Calculated properties

HfTiO4 (R-3m)
functional: DFT (PBEsol)
V/N: 10 Å³ per atom

cubic perovskite AlLaO3, +2% uniaxial strain along [110]
functional: DFT (PBEsol)
V/N: 11 Å³ per atom
lab value: unstrained AlLaO3 (Pm-3m): volume 11.08 Å³/atom (diffraction)

TaAg (P4/nmm)
functional: rev-vdW-DF2
V/N: 18 Å³ per atom

B4N3As (P-6m2)
functional: MACE-MPA-0+D3(BJ) (machine-learned potential)
V/N: 12 Å³ per atom

YHfNbAl (Pmm2)
functional: PET-OMat-S (machine-learned potential)
V/N: 22 Å³ per atom

RbScV2O7 (P2/c, monoclinic)
functional: PBE+U
V/N: 14 Å³ per atom

LaSc3O6 (P3m1)
functional: MACE-MPA-0 (machine-learned potential)
V/N: 13 Å³ per atom

CdBe3S3Se (P3m1)
functional: DFT (PBEsol)
V/N: 17 Å³ per atom

MnTe (P6_3/mmc, hexagonal), at 6 GPa
functional: DFT (PBEsol)
V/N: 18 Å³ per atom
lab value: MnTe (Fm-3m) at ambient pressure: volume 26.73 Å³/atom (diffraction)

WO3 (Pm-3m), -2% uniaxial strain along [001]
functional: MACE-MPA-0 (machine-learned potential)
V/N: 14 Å³ per atom
lab value: unstrained WO3 (P21/c): volume 13.24 Å³/atom (diffraction)

Cu4OCl2 (I4/mmm, tetragonal)
functional: PET-OMat-S (machine-learned potential)
remark: doubtful: it relaxed to a cell whose proportions differ from the given one's by over 8%
V/N: 16 Å³ per atom

Sc2GaAlO6 (Cm), +2.4% biaxial strain in the (100) plane
functional: DFT (PBEsol)
V/N: 11 Å³ per atom

WCo3PtNi3 (P-4m2, tetragonal)
functional: vdW-DF-cx
V/N: 12 Å³ per atom

Cd3SeTe2 (Imm2, orthorhombic), at 2 GPa
functional: DFT (PBEsol)
V/N: 31 Å³ per atom

CoAgAs4 (P2_1/c, monoclinic)
functional: vdW-DF-cx
V/N: 18 Å³ per atom

B2 RuAl (Pm-3m), at 2 GPa
functional: SCAN
V/N: 13 Å³ per atom
lab value: RuAl (Pm-3m) at ambient pressure: volume 13.39 Å³/atom (diffraction)

body-centered cubic Pb
functional: DFT (PBEsol)
V/N: 31 Å³ per atom
lab value: Pb (Fm-3m): volume 30.33 Å³/atom (diffraction)

ordered PbSe0.5Te0.5 (P2/m, monoclinic), P4/mmm order
functional: MACE-MPA-0 (machine-learned potential)
V/N: 33 Å³ per atom

CsRbGe2Cl6 (Pm, monoclinic), -0.8% uniaxial strain along [100]
functional: SevenNet-0 (machine-learned potential)
V/N: 36 Å³ per atom

CoNiGe2 (Pmc2_1, orthorhombic)
functional: MACE-MPA-0 (machine-learned potential)
V/N: 13 Å³ per atom

TiMo2SnS8 (C2/m, monoclinic), +1.6% biaxial strain in the (001) plane
functional: PET-OMat-S (machine-learned potential)
V/N: 22 Å³ per atom

WTiO4 (Pnc2, orthorhombic)
functional: DFT (PBE)
V/N: 11 Å³ per atom

Cd3CTe (Pmmm)
functional: DFT (PBE)
V/N: 23 Å³ per atom

cubic Rb3Bi (Fm-3m, cubic)
functional: PBE+D3(BJ)
V/N: 44 Å³ per atom

CSi7 (Amm2, orthorhombic), -1.2% biaxial strain in the (100) plane
functional: r2SCAN meta-GGA
V/N: 17 Å³ per atom

ordered Sn0.75Ge0.25O2 (Immm, orthorhombic)
functional: SevenNet-l3i5+D3(BJ) (machine-learned potential)
V/N: 12 Å³ per atom

NbSiC2 (R3m, rhombohedral), Pm order with 50% unlike pairs
functional: PET-OMat-S (machine-learned potential)
V/N: 12 Å³ per atom

Ag3Au5 (I4/mmm, tetragonal), +2% biaxial strain in the (110) plane
functional: DFT (PBE)
V/N: 18 Å³ per atom

CoPtNi2Si4 (Pm, monoclinic)
functional: GFN1-xTB (tight binding)
remark: doubtful: it relaxed to a cell whose proportions differ from the given one's by over 8%
V/N: 14 Å³ per atom

InAl5N6 (P3m1), -0.8% biaxial strain in the (0001) plane
functional: DFT-LDA
V/N: 11 Å³ per atom

NiAs-type CrSb (P6_3/mmc, hexagonal), at 10 GPa
functional: MACE-MPA-0 (machine-learned potential)
V/N: 19 Å³ per atom
lab value: CrSb (P63/mmc) at ambient pressure: volume 19.88 Å³/atom (diffraction)

4H-SiC, at 3 GPa
functional: MACE-MPA-0 (machine-learned potential)
V/N: 10 Å³ per atom
lab value: SiC (R3m) at ambient pressure: volume 10.36 Å³/atom (diffraction)